DFT results

Task: estimate the GFN1-xTB (tight binding) result for WNbS2Se2 (P-6m2, #187) (0.5 GPa).
Answer: theoretical band gap 0.0 eV

Task: estimate the PBE result for titanium orthosilicate (F-43m, #216) (sheared by +3.6% between the [110] and [001] axes).
Answer: theoretical band gap 4.0 eV

Task: estimate the PBEsol result for GaYInScN4 (P2/m, #10) (uniaxially strained by -1.6% along [100]).
Answer: theoretical band gap 0.2 eV

Task: estimate the PBEsol result for a sheet of GeSnSe4.
Answer: theoretical band gap 0.2 eV

Q: What does HSE06 give for CuGe2Pb3O6 (P4mm, #99) (remark: doubtful: a missing or small moment may come from starting with too little spin, or none)?
A: The theoretical band gap is 0.0 eV.

In the lab, CdZnSe2 (alloy, F-43m) shows a band gap of 2.1 eV (experimental value quoted from Adachi's 2009 compilation).
Task: estimate the PBEsol result for CdZnSe2 (P3m1).
Answer: theoretical band gap 0.5 eV

Experiment gives unstrained CsGeI3 (R3m) a band gap of 1.6 eV.
Q: What does HSE06@PBE give for CsGeI3 (R3m) (+1% biaxial strain in the (11-20) plane, other dimensions held)?
A: The theoretical band gap is 1.1 eV.

Q: What does GW (G₀W₀@PBE) give for NaZnCO3F (P-6m2)?
A: The theoretical band gap is 4.5 eV.

Task: estimate the revPBE+D3(BJ) result for Al4Sr (I4/mmm, #139).
Answer: theoretical band gap 0.0 eV

Task: estimate the LDA result for Ga3In2Sb3N8 (Pm, #6) (using the In2Ga3Al3N8 cell parameters).
Answer: theoretical band gap 0.0 eV

Q: What does GW (G₀W₀@PBE) give for NaCsI2 (P-3m1, #164)?
A: The theoretical band gap is 5.4 eV.

Task: estimate the HSE06@PBE result for In3GaAl2N6 (Cm) (-1% uniaxial strain along [100]).
Answer: theoretical band gap 1.8 eV